Calculated properties

Within PBE, CuAu-ordered Ga2AsSb is found to have a K0 of 53 GPa.
Within PBEsol, a two-dimensional structure of BiSb3Te6 (both in-plane lattice constants changed by +0.5%) is found to have an electron affinity of 4.41 eV.
Within PBEsol, LiLu4AlSe8 (#216) (biaxially strained by +1.2% in the (110) plane) is found to have a volume of 25.5 Å³/atom.
Within PBEsol, HfTi2NbN4 (P4mm) is found to have a density of states within about 0.2 eV of the Fermi energy of 0.396 states/eV per atom.
As measured, LuMn6Sn6 (P6/mmm) has an ordered moment of 2.14 μB (for Mn, 2 K, neutron diffraction). kagome LuMn6Sn6 (#191) (ferromagnetic) was studied in LDA, where its density of states within about 0.4 eV of the Fermi energy equals 0.643 states/eV per atom, its spin polarization near the Fermi level equals -9.58 % and its largest atomic spin magnetic moment equals 2.161 Bohr magnetons.
RbNaBeF4 (#173) was studied in PBEsol, where its formation energy from the elements equals -2.99 eV atom⁻¹.
W3Mo5 (#12) ([001]–[010] shear strain: +6.75%) was studied in PBEsol, where its density of states within about 0.2 eV of the Fermi energy equals 0.561 states/eV per atom, its energy relative to the unstrained structure equals 33.55 meV atom⁻¹ and its shear stress σs equals 10.03 GPa.
Within PBEsol, HfSnO4 (Cmmm) (+2% biaxial strain in the (001) plane) is found to have a first-shell Sn bond distance (max.) of 2.116 Å and a lattice strain Δd/d0 of the (001) planes of -1.200 %.